Simulation summary

At the LDA level, orthorhombic boron nitride (Fmm2, #42) shows a calculated minimum direct band gap of 4.368 eV. Experimentally, BN (hexagonal (layered), P63/mmc) has a smallest direct gap of 6.42 eV (film, 300 K, photocurrent excitation spectroscopy).

At the HSE06+D4 level, a defect stannite zinc thiogallate(101) slab (18.6 Å slab) shows a calculated bandgap energy of 3.03 eV.

At the PBEsol level, a rhombohedral AlGaO₃(0001) slab (R3̄, #148) (13.3 Å slab) shows a VBM depth below vacuum of 6.65 eV.

According to r²SCAN+D3(BJ), a sheet of gamma-In2S3 (P-3m1) (3 layers) has an electron affinity χ of 6.02 eV.

According to HSE06@PBE, the (110) surface of Rb4HCl3 (P4/mmm) (9.7 Å film) has an electron affinity χ of 0.80 eV.

According to HSE06, the (110) surface of chalcopyrite CuInSe2 (I-42d) (8.3 Å film) has a calculated minimum direct band gap of 1.493 eV. As measured, bulk CuInSe2 (chalcopyrite, I-42d) has a band gap of 1.0 eV (298 K).

At the r2SCAN level, rhombohedral Pd₄Y₃ (R3̄, #148) shows a DOS near E_F (about ±0.4 eV) of 0.489 states/eV per atom.

At the PBEsol level, a (100) film of Hf2Pd (about 8 Å thick, with Au for the outermost Pd) shows a DOS near E_F (about ±0.2 eV) of 0.904 states/eV per atom.

At the PBE level, orthorhombic ReWB (Fmmm, #69) shows an a of 4.710 Å, a b-axis lattice constant of 7.805 Å, a c-axis lattice parameter of 7.848 Å, a mass per unit volume of 17.54 g/cm3, a mean nearest-neighbor separation of 2.365 Å and a minimum interatomic distance of 2.355 Å.

At the optB86b-vdW level, θ-TaN (P-6m2) shows a DOS near E_F (about ±0.2 eV) of 0.034 states/eV per atom.

At the SevenNet-l3i5 (machine-learned potential) level, tetragonal IrNa₄O₄ (I4/m, #87) shows a volume of 14.1 Å³/atom.

According to PBEsol, the (001) surface of rock-salt InN (Fm-3m) (4.6 Å film) has a surface energy γ of 0.92 J m-2.